Calculations on wurtzite AlSb (from an initial WZ structure) with PBE yield a mean atomic volume of 30 Å³ per atom. When AlSb (F-43m) is measured, the volume is 28.86 Å³/atom (diffraction).
With PBE, we obtain for Ru3Co5 [Pmm2] a near-Fermi-level density of states (DOS, window half-width ≈ 0.2 eV) of 1.190 states/eV per atom, an electron spin polarization in an energy window around EF of -6.56 % and a highest spin magnetic moment among all atomic sites of 1.603 Bohr magnetons.
Calculations on ordered Ta0.5Nb0.5Mo [Pmmm] (+3% shear, axes [010] and [001]) with PBE yield a near-Fermi-level density of states (DOS, window half-width ≈ 0.2 eV) of 0.641 states/eV per atom, a Fermi velocity averaged over the Fermi surface of 6.875 10⁵ m/s, an energy relative to the unstrained structure of 4.847 meV atom⁻¹ and a shear stress component of 3.145 GPa.
With PET-OMat-S (machine-learned potential), we obtain for AlTi [P-6m2] (biaxially strained by +1.6% in the (11-20) plane, cell otherwise fixed) (remark: without LO-TO splitting) a maximum zone-center phonon frequency (no LO-TO splitting) of 321 cm-1.
With PET-MAD-S 1.6 (machine-learned potential), we obtain for ordered PbGe0.5Sn0.5 [P3m1] a mean atomic volume of 35 Å³ per atom.
Calculations on PbIBr [P4/nmm] with LDA yield an average electronic part of the relative permittivity of 7.213 and a n_avg (long-wavelength limit, mean over directions) of 2.686.
Calculations on LiAgClBr [P4/mmm] (+1.2% biaxial strain in the (100) plane) with MACE-MPA-0 (machine-learned potential) (remark: without LO-TO splitting) yield a maximum zone-center phonon frequency (no LO-TO splitting) of 134 cm-1.
Calculations on NiPtGeSi [Pmn21] with PBE yield a near-Fermi-level density of states (DOS, window half-width ≈ 0.2 eV) of 0.313 states/eV per atom.
Calculations on ordered Sb2S1.5Te1.5 [C2/m] (-2% biaxial strain parallel to (001)) with PBE+D3(BJ) yield an energy relative to the unstrained structure of 4.750 meV atom⁻¹ and a ⟨σ∥⟩ (tension positive) of -1.387 GPa.
Calculations on Cd2SeTe [P3m1] (-2% uniaxial strain along [1-100]) with PBEsol yield a mean atomic volume of 31 Å³ per atom.
Calculations on sphalerite (ZnS) (+0.5% biaxial strain parallel to (111)) with PET-OMat-S (machine-learned potential) yield an energy relative to the unstrained structure of 0.484 meV atom⁻¹ and a ⟨σ∥⟩ (tension positive) of 0.744 GPa.
Calculations on WSeTe [P-3m1] with PBE+D3(BJ) yield a mean atomic volume of 22 Å³ per atom.
Calculations on cubic perovskite SrNbO3 [Pm-3m] (+1% biaxial strain in the (001) plane, other dimensions held) with r2SCAN yield a calculated electronic band gap of 0.0 eV.
With rSCAN, we obtain for CdPt3O6 [Cmmm] an E_form of -0.9 eV/atom.
Calculations on InY3N4 [C2/m] (42% unlike-species pairs, C2/m ordering) with HSE06 yield a calculated electronic band gap of 2.1 eV.
With PBE, we obtain for CoLuSi3 [Cmmm] an E_form of -0.6 eV/atom.
Calculations on an atomically thin sheet of PtSSe with GFN1-xTB (tight binding) yield a near-Fermi-level density of states (DOS, window half-width ≈ 0.2 eV) of 0.328 states/eV per atom.
With PBE, we obtain for TiSiO4 [Pnc2] a mean atomic volume of 9 Å³ per atom.
Calculations on CsCl-type YMg with LDA yield a K0 of 47 GPa. Measurements on YMg (Pm-3m) find a bulk modulus of 42 GPa (Voigt average from measured stiffnesses).
Calculations on GaAl2AsSb2 [P3m1] with PBE yield a modulus of rigidity (Hill average) of 31.25 GPa, a Young's modulus (Voigt–Reuss–Hill average) of 78.08 GPa, an elastic modulus C11 of 97.86 GPa, an elastic modulus C12 of 32.04 GPa, an elastic modulus C13 of 25.16 GPa and an elastic modulus C33 of 106.3 GPa.
With PBEsol, we obtain for Nb2CO [P-6m2] (external pressure of 15 GPa) a calculated electronic band gap of 0.0 eV.
With r²SCAN+rVV10, we obtain for TiTaSiGe [Pmm2] (-2% uniaxial strain along [010]) a near-Fermi-level density of states (DOS, window half-width ≈ 0.2 eV) of 0.441 states/eV per atom.
With r2SCAN, we obtain for Co2VGe [Fm-3m] (external pressure of 12 GPa) a net spin moment of 0.7 μB/atom.
Calculations on tetragonal Ni2BaAs2 (external pressure of 4 GPa) with PBEsol yield a calculated electronic band gap of 0.0 eV. Experimentally, Ni2BaAs2 (I4/mmm) at ambient pressure has a band gap of 0 eV (metallic, no gap).
Calculations on LaNaO2 [R-3m] with PBEsol yield a lowest zone-center optical phonon frequency (negative if imaginary) of 102.2 cm-1.
With PBE, we obtain for Sc2YN3 [P-3m1] a length of lattice vector a of 3.287 Å, a c of 8.047 Å, a ρ_calc of 4.870 g/cm³ and an average distance from each atom to its closest neighbor of 2.309 Å.
With r²SCAN+rVV10, we obtain for ScBiSb2Te6 [R3m] a me* of 0.20 m₀.
With LDA, we obtain for SnGe3Si2As8 [Pm] (remark: doubtful: it includes the strain energy of another functional's geometry) an E_form of 0.2 eV/atom.
Calculations on FeK2RbO3 [C2/m] with r2SCAN yield a net spin moment of 0.0 μB/atom.
Calculations on HfSi2C3 [P3m1] with PBE yield a ρ_calc of 5.815 g/cm³, an average distance from each atom to its closest neighbor of 1.830 Å, a length of lattice vector a of 3.216 Å, a c of 8.630 Å and a mean distance between the hafnium site and the 3 closest atoms of 2.082 Å.
With SevenNet-l3i5 (machine-learned potential), we obtain for NbRuPb2O6 [P4/mmm] (remark: without LO-TO splitting) a maximum zone-center phonon frequency (no LO-TO splitting) of 693 cm-1.
Calculations on zinc-blende AlAs with PET-OMat-S (machine-learned potential) yield a mean atomic volume of 24 Å³ per atom. Measurements on it find a volume of 22.67 Å³/atom (diffraction).